Calculated properties

According to HSE06, ytterbium [Fm-3m] has an a of 5.601 angstrom. In the lab, it shows a = 5.46 Å (fcc, 298 K).

According to BLYP, Cu2Sb [P4/nmm] has an a of 4.178 angstrom and a unit-cell parameter c of 6.200 angstrom. In the lab, it shows a = 4, c = 6.103 Å (C38 type, tetragonal, X-ray diffraction).

According to MS2, zinc-blende GaN [F-43m] has an a of 4.508 angstrom. As measured, it has a = 4.52 Å (β).

According to r²SCAN, boron carbide [Cm] has an a of 8.753 angstrom, a b of 5.594 angstrom, a unit-cell parameter c of 5.045 angstrom and a beta of 118.80 degrees.

At the rev-vdW-DF2 level, zircon-type yttrium arsenate shows an a of 7.080 angstrom and a unit-cell parameter c of 6.325 angstrom. In the lab, YAsO4 (I41/amd) shows a = 7.039, c = 6.272 Å (chernovite, single crystal).

According to LAK, AlB2-type LuB2 [P6/mmm] has an a of 3.249 angstrom and a unit-cell parameter c of 3.726 angstrom. As measured, it has a = 3.246, c = 3.704 Å (hexagonal).

At the PBEsol level, Sc5Ge3 [P63/mcm] shows an a of 7.877 angstrom and a unit-cell parameter c of 5.820 angstrom. In the lab, Sc5Ge3 (P63/mcm) shows a = 7.94, c = 5.88 Å (hexagonal).

According to MS2, lithium hexafluorozirconate [P-31m] has an a of 4.954 angstrom and a unit-cell parameter c of 4.641 angstrom. When it is measured, a = 4.98, c = 4.66 Å.

According to AM05, enargite-type copper thiophosphate has an a of 7.182 angstrom, a b of 6.250 angstrom and a unit-cell parameter c of 5.996 angstrom. As measured, Cu3PS4 (Pmn21) has a = 7.289, b = 6.334, c = 6.083 Å (single crystal, 296 K, single-crystal XRD, on the paper's own axes).

According to r2SCAN+D4, strontium hydroxide [Pnma] has an a of 9.791 angstrom, a b of 3.901 angstrom and a unit-cell parameter c of 6.022 angstrom.

According to HSE06+D3, spinel manganese thiochromite (remark: D3 may have made this false) has an a of 10.020 angstrom. When it is measured, a = 10.05 Å (spinel structure).

At the r²SCAN level, TiRu2Si [Fm-3m] shows an a of 5.959 angstrom. Experiment gives it a = 5.96 Å (L2_1, powder, XRD Rietveld refinement).

At the AM05 level, HgTlCl3 [Pnma] (remark: it relaxed far from the starting structure) shows an a of 10.037 angstrom, a b of 4.489 angstrom and a unit-cell parameter c of 14.434 angstrom. As measured, it has a = 9.16, b = 4.355, c = 14.04 Å (powder X-ray diffraction, on the paper's own axes).

At the rev-vdW-DF2 level, cubic Laves phase Ir2Gd shows an a of 7.569 angstrom. When it is measured, a = 7.55 Å (C15 Cu2Mg type).

According to MS2, potassium chromate [Pnma] has an a of 7.647 angstrom, a b of 5.881 angstrom and a unit-cell parameter c of 10.387 angstrom. When it is measured, a = 7.663, b = 5.922, c = 10.388 Å (diffraction, on the paper's own axes).

At the PBEsol level, alpha-tin shows an a of 6.539 angstrom. As measured, it has a = 6.46 Å (diamond, gray tin).

According to SCAN, Mo2C [Pbcn] has an a of 4.699 angstrom, a b of 6.041 angstrom and a unit-cell parameter c of 5.204 angstrom. In experiments on it, a = 4.731 Å (powder XRD, on the paper's own axes).

At the revPBE level, Ce3Pd3Bi4 [I-43d] shows an a of 10.136 angstrom. When it is measured, a = 10.052 Å (X-ray diffraction).

According to AM05, perovskite terbium scandate has an a of 5.698 angstrom, a b of 7.893 angstrom and a unit-cell parameter c of 5.409 angstrom. As measured, TbScO3 (Pnma) has a = 5.73, b = 7.916, c = 5.464 Å (orthorhombic perovskite, Pnma setting, powder X-ray diffraction, on the paper's own axes).

At the r²SCAN level, Pd3Gd [Pm-3m] shows an a of 4.115 angstrom. As measured, it has a = 4.092 Å (cubic AuCu3 type, 300 K, powder X-ray diffraction).

According to revPBE+D3, AlTa2C MAX phase [P63/mmc] has an a of 3.052 angstrom and a unit-cell parameter c of 13.786 angstrom. When AlTa2C (P63/mmc) is measured, a = 3.079, c = 13.854 Å (polycrystal, experiment).

At the r²SCAN level, europium(II) fluoride [Fm-3m] shows an a of 5.803 angstrom. Measurements on it find a = 5.84 Å (fluorite, nearest to 1:2 stoichiometry obtained, may contain some trifluoride).

According to PBE, erbium chloride [C2/m] has an a of 6.904 angstrom, a b of 11.950 angstrom and a beta of 108.17 degrees.

At the MS2 level, B2 YRh [Pm-3m] shows an a of 3.409 angstrom. Experiment gives it a = 3.41 Å (CsCl type, 298 K).

According to revPBE+D3, C14 Fe2Sc has an a of 4.838 angstrom and a unit-cell parameter c of 7.940 angstrom. In the lab, it shows a = 4.974, c = 8.135 Å (300 K, powder XRD).

According to SCAN, Ba3GeS5 [Pnma] has an a of 12.087 angstrom, a b of 9.588 angstrom and a unit-cell parameter c of 8.655 angstrom. As measured, it has a = 12.053, b = 9.55, c = 8.598 Å (296 K, diffraction, on the paper's own axes).

According to HSEsol, tetragonal SrC2 [I4/mmm] has an a of 4.056 angstrom and a unit-cell parameter c of 6.741 angstrom. As measured, it has a = 4.12, c = 6.72 Å (CaC2 type).

According to r²SCAN, orthorhombic osmium diboride [Pmmn] has an a of 2.876 angstrom, a b of 4.683 angstrom and a unit-cell parameter c of 4.075 angstrom. As measured, it has a = 2.872, b = 4.684, c = 4.096 Å (diffraction, on the paper's own axes).

According to revPBE, cubic perovskite barium iridate has an a of 4.087 angstrom. In experiments on BaIrO3 (Pm-3m), a = 4.101 Å (diffraction).

At the RPBE level, EuPd2Si2 [I4/mmm] shows an a of 4.283 angstrom and a unit-cell parameter c of 10.069 angstrom. As measured, it has a = 4.24, c = 9.863 Å (300 K, powder X-ray diffraction).

According to optB86b-vdW, Ca2CuO3 [Immm] has an a of 3.236 angstrom, a b of 3.799 angstrom and a unit-cell parameter c of 12.103 angstrom. Experiment gives it a = 3.259, b = 3.779, c = 12.239 Å (diffraction, on the paper's own axes).

According to PBE+D3, tetragonal Pb2CsBr5 has an a of 8.476 angstrom and a unit-cell parameter c of 15.157 angstrom. In the lab, Pb2CsBr5 (I4/mcm) shows a = 8.476, c = 15.197 Å (powder XRD).